Simulation summary

CsCl-type ruthenium aluminide / DFT-LDA / cell volume per atom 12.9 Å^3/atom; vs measured: volume 13.39 Å³/atom (diffraction)
ZrGeSi₂O₈ (C2/m, #12), at 2 GPa / r2SCAN meta-GGA / cell volume per atom 9.3 Å^3/atom